Calculated properties

[Ca(pz)2(SiF₆)] (pz = pyrazine) by VASP (PBE-D3) → pore-limiting diameter 4.05 Å, −ΔE_ads(CO₂) 30.5 kJ mol⁻¹, −ΔE_ads(C₂H₂) 43.6 kJ mol⁻¹
UIr₂Si₂ [I4/mmm] by DFT (r2SCAN) → calculated energy gap 0.00 eV [lab value: UIr2Si2 (CaBe2Ge2 type, P4/nmm): band gap = 0 eV (a metal, no gap)]
(100) δ-TaON surface by DFT (r2SCAN) → E_vac − E_VBM 6.56 eV
GeMe3(NHMe), 200 °C by our DFT code (PBE-D3) → reaction energy (oxide surface) -0.57 eV, log10 of the oxide selectivity 8.33, log₁₀ of the saturation dose for coating the hole, in Pa·s 3.82, log₁₀ of the coated fraction of the slower-reacting surface -7.85
RbLiZnO₂ [C2/c] by hybrid DFT (HSE06) → calculated smallest direct gap 4.08 eV
Ni₁₀Pd₂Sn₃Te₂ [I4mm] by DFT (r2SCAN) → formation enthalpy -0.16 eV per atom
BaRh [Pnma] by DFT (r2SCAN) → V/N 30.1 Å3/atom
PtGaAl [F-43m] by DFT (r2SCAN) → formation enthalpy -0.81 eV per atom
Zr9Pb2C8 [R-3m], partner: Au(111), face: (0 0 1) by a learned potential, on a structure that it relaxed and DFT didn't → W_ad on Au(111) (MLIP energies and geometry, not DFT-relaxed) 1.65 J/m^2, wetting ratio W_ad/2γ with Au(111) (ML potential at its own optimized geometry, not DFT-optimized) 0.59, interfacial energy γ_int against Au(111) computed and optimized with a machine learning interatomic potential without DFT optimization 0.05 J/m^2
Si: silicon with 3 Si added, in charge state +2, structure 7e4287 by our DFT code (PBEsol) → ΔE vs. initial structure -0.75 eV
Sr₂ScSn₂ [Cmmm] by DFT (r2SCAN) → magnetic moment per atom 0.00 μB per atom
CaNdNi2 [Pmma] by DFT (r2SCAN) → mass density 5.82 g/cm3, E_hull (compound itself excluded from the hull) 46 meV/atom, density of states at the Fermi level 0.81 per eV per atom
TlAsSe₂ [P2₁] by DFT (r2SCAN) → V/N 30.4 Å3/atom [lab value: TlAsSe2 (P21/c): volume = 27.29 Å³/atom (293 K, diffraction)]
Zn-doped CuInSe₂ (10^20.7 cm⁻³) grown at 650 °C with an anion share of 1 and a Cu share of 1 by VASP (PBEsol) (remark: a lower limit) → base-10 logarithm of the equilibrium solubility in cm⁻³ 21.50
CaRu3C [Pm-3m], (110) surface by DFT (r2SCAN) → work function 3.17 eV
Na₅Sc₃O₆F₂ [R-3m] by DFT (r2SCAN) → magnetic moment per atom 0.00 μB per atom
Y₂Ru₂Al [P4/mbm] by DFT (r2SCAN) → mass density 6.80 g/cm3, E_hull (compound itself excluded from the hull) 49 meV/atom, cohesive energy of the solid 5.34 eV per atom, density of states at the Fermi level 0.43 per eV per atom
10^19 cm⁻³ Si in AlGaN with 30% Al, grown at 750 °C and Δμ(N) = −1 eV by our DFT code (r2SCAN, Freysoldt) (remark: the most electrons that any dose of the donor gives) → common logarithm of the doping limit per cubic centimetre 19.77
Sr5NiPd3Cu [Cmc21] by DFT (r2SCAN) → mass density 5.39 g/cm3, E_hull (compound itself excluded from the hull) 49 meV/atom, cohesive energy of the solid 3.35 eV per atom, density of states at the Fermi level 0.39 per eV per atom
Si dimer terminated by Cl on the left atom and CH₃ on the right at a strain of +1.5% by DFT (PBE) → combined strain and steric hindrance energy 0.07 eV per dimer, ionization energy (IE) 4.75 eV
VRe₂Si₂ [P4/mmm] by DFT (r2SCAN) (remark: the magnetic order is undecided) → largest atom-resolved magnetic moment 0.07 Bohr magnetons, μ_0M_s 0.01 T, magnitude of the spin polarization at the Fermi level 17 %, energy by which FM order is favored over the best competing order 0.0 meV per magnetic atom
Ca in a 250 nm Ga₁₈In₁₈N₃₆ layer doped at 1 × 10¹⁸ cm⁻³ by VASP (HSE06 on PBE+U geometries) → trap level above the valence band edge 0.5262 eV, log10 SRH carrier lifetime -8.87 s, voltage under open-circuit conditions 1.20 V
Y₂NiGa [Amm2] by DFT (r2SCAN) → V/N 22.0 Å3/atom
In2AsP at +0.6% strain by HSE with spin-orbit coupling, exact exchange interpolated by composition → lower of the Γ–X and Γ–L valley separations 0.998 eV
SrN₂ [I4/mmm] by r2SCAN+rVV10 → V/N 15.2 Å3/atom
Ca₂Ir₂Ge [Immm] by DFT (PBE) → mass density 8.56 g/cm3, E_hull (compound itself excluded from the hull) 62 meV/atom, cohesive energy of the solid 5.01 eV per atom, density of states at the Fermi level 0.58 per eV per atom
AlIn₃As₄/AlGa₃Sb₄ (anion first, ε = +0% in AlGa₃Sb₄) by DFT (PBEsol) → magnitude of the barrier-layer strain ε_b 2.33 %
K₂Pd₃Sb [R-3m] by DFT (r2SCAN) → V/N 21.6 Å3/atom
GdOI [R-3m] by r2SCAN+rVV10 → calculated energy gap 2.31 eV
WC/HfO₂/SiO₂ stack (t_HfO₂ = 1.8 nm, t_SiO₂ = 0.7 nm) with 1 cap-plane Sc and 3 oxygen-plane N atoms by PBEsol interface line-up with HSE06 oxide band edges → Φ_m,eff 4.56 eV
PbSi2O6 [C2/c] by r2SCAN+rVV10 → magnetic moment per atom 0.00 μB per atom
silicon dimer with bridging oxygen, capped with fluorine on the left and OH on the right by DFT (PBE) → combined strain and steric hindrance energy -0.29 eV per dimer